First-principles data

Na2Cr2O7 (C2/m) | r²SCAN | mean atomic volume: 14.6 Å3/atom [experiment: Na2Cr2O7 (P-1): volume = 14.51 Å³/atom (diffraction)]